[DFT-r2SCAN] hexagonal tungsten monocarbide, +3% biaxial strain in the (0001) plane: volume per atom = 10.9 A^3/atom [experiment: unstrained WC (P-6m2): volume = 10.38 Å³/atom (diffraction)]